First-principles data

| formula | space group | method | energy of formation [eV per atom] | experiment |
|---|---|---|---|---|
| LaIrGa | Pnma | DFT (r2SCAN) | -0.85 | - |
| MnAl | P4/nmm | DFT (PBE) | -0.17 | MnAl (phase not stated): formation enthalpy = -0.225 eV/atom |
| YScAu2 | Fm-3m | r²SCAN+rVV10 | -0.85 | - |
| GdAlO3 perovskite | Pnma | DFT (r2SCAN) | -3.58 | formation enthalpy = -1785 kJ/mol, or -3.7001 eV/atom (perovskite, 298 K) |
| IrGa3 | P63/mmc | DFT (r2SCAN) | -0.29 | IrGa3 (P42/mnm): formation enthalpy = -165 kJ/mol (298 K, direct synthesis calorimetry) |
| KHF2 | Pnnm | DFT (r2SCAN) | -2.41 | KHF2 (I4/mcm): formation enthalpy = -219.98 kcal/mol (298 K) |
| GeSi9C10 | Cm | DFT (r2SCAN) | -0.23 | - |
| ScAlO3 | R-3 | r²SCAN+rVV10 | -3.59 | - |